Compound, Space group, System, Functional, Result, expt.
α-B, R-3m, -1.6% uniaxial strain along [11-20], TASK, harmonic average of the effective mass of holes over crystal directions 0.234 m0, "unstrained B (β-rhombohedral, R-3m): hole mass 1.8 m_e"
Pb₂Cd₂SeTe₃, No. 139, with the lattice vectors of Sn₂Cd₂SeTe₃, r²SCAN, average nearest-neighbor distance 3.010 Å; average distance from the Pb site to its 6 nearest neighbors 3.066 Å, -
GeTe₅, No. 63, -, rVV10, frequency of the lowest Γ-point optical mode (negative values denote imaginary frequencies) -42.11 cm⁻¹, -
NaCrSe₂, No. 164, at 3 gigapascals, GGA-PBEsol, magnetic moment 0.75 μ_B/atom, "NaCrSe2 (R-3m) at ambient pressure: saturation moment per atom 0.75 μB (single crystal, in a saturating field, 2 K, SQUID magnetometry)"
BC2V6, R-3, -1% biaxial strain in the (0001) plane, GGA-PBEsol, DOS within ~0.2 eV of EF 0.798 states/eV per atom; ΔE vs. the undeformed cell 3.814 meV/atom; direction-averaged in-plane stress σip (positive for tension) -5.282 GPa, -
cadmium(II) chloride, -, atomically thin sheet, GLLB-SC, effective mass of electrons 0.55 m0, -
CsCl-type neptunium monotelluride, -, -, HSE, magnetic moment 2.49 μ_B/atom, -
dizirconium silicide, No. 140, "ε_[001] = +0.75%, uniaxial", MACE-MPA-0 (machine-learned potential), average volume per atom 19.4 Å³ per atom, unstrained Zr2Si (I4/mcm): volume 19.39 Å³/atom (diffraction)
PtCoGeSi, No. 99, -, GGA-PBEsol, bulk modulus B 187 GPa, -
Ni2In-type strontium dihydride, -, -, SCAN, average volume per atom 13.8 Å³ per atom, "SrH2 (Pnma): volume 14.93 Å³/atom (293 K, diffraction)"
SbGaS₂Se, No. 8, -, r²SCAN, average volume per atom 29.6 Å³ per atom, -
Co₃Ge₂S₂, No. 166, -, r²SCAN, DOS within ~0.2 eV of EF 0.304 states/eV per atom; degree of spin polarisation around EF 90.00 %; maximum local spin moment 0.389 μB, -